Simulation summary

Compound, Symmetry, System, Method, Energy of formation [eV per atom], experiment
RbKBaCu, P-3m1, -, r2SCAN meta-GGA, 0.00, -
TlFeOF2, P4/mmm, -, r2SCAN+U, -1.94, -
Ta4CrC4, I4/m, -, r2SCAN meta-GGA, -0.58, -
La2CuScO6, P21/c, -, r2SCAN+U, -3.05, -
La4Ni2ZrTiO12, P-1, -, r2SCAN+U, -3.27, -
SrHf2N3, P-3m1, -, r2SCAN meta-GGA, -1.72, -
Ta4C3P, P63/mmc, -, r2SCAN+rVV10, -0.78, -
ordered Ge0.75Si0.25S2, I-4, -, optB86b-vdW, -0.42, -
lithium vanadium disulfide (LiVS2), P31m, non-spin-polarized, r2SCAN+rVV10, -1.31, -
La6MgIn, P-6m2, -, r2SCAN meta-GGA, -0.21, -
Li3MgGeP3, C2221, non-spin-polarized, r2SCAN meta-GGA, -0.61, -
Sc3ZrN3, I-43m, -, r2SCAN meta-GGA, -1.83, -
BaLaGe6, P-6m2, -, r2SCAN meta-GGA, -0.41, -
double perovskite neodymium magnesium titanate, -, -, r2SCAN+rVV10, -3.59, -
cubic zinc selenide, -, -, r2SCAN meta-GGA, -0.85, "formation enthalpy = -160 kJ/mol (298 K, thermochemical tables)"
Ru4GaGe3, Im-3m, -, r2SCAN+rVV10, -0.29, -
KBa3O2, Cmcm, -, r2SCAN meta-GGA, -1.80, -
AlHSe, P42/mmc, -, r2SCAN meta-GGA, -0.58, -
chromium niobate (CrNbO4), Pbcn, -, r2SCAN+U, -2.75, -
SrAl4, I4/mmm, -, r2SCAN meta-GGA, -0.26, -
MgIr2Ga2, P-3m1, -, r2SCAN+rVV10, -0.34, -
Dy2Fe12As7, P-6, -, r2SCAN meta-GGA, -0.31, -
MgAuAl, P4/nmm, -, r2SCAN meta-GGA, -0.44, -
LaBiO2Te, Cmcm, -, r2SCAN+rVV10, -2.18, -
Rh2B, Pnnm, -, r2SCAN meta-GGA, -0.30, -
MgHg3Te4, I-42m, -, r2SCAN+rVV10, -0.36, -
nitrosonium tetrafluoroborate ((NO)(BF4)), Pnma, -, r2SCAN+rVV10, -2.07, -
Hf3BN2, Immm, -, r2SCAN meta-GGA, -1.57, -
SrSnSe2, C2/c, -, r2SCAN+rVV10, -1.40, -
LaAsO, C2/m, -, r2SCAN meta-GGA, -2.36, -
CsPrCuTe3, Cmcm, -, optB86b-vdW, -0.93, -
PtSbAs, P213, -, r2SCAN meta-GGA, -0.54, -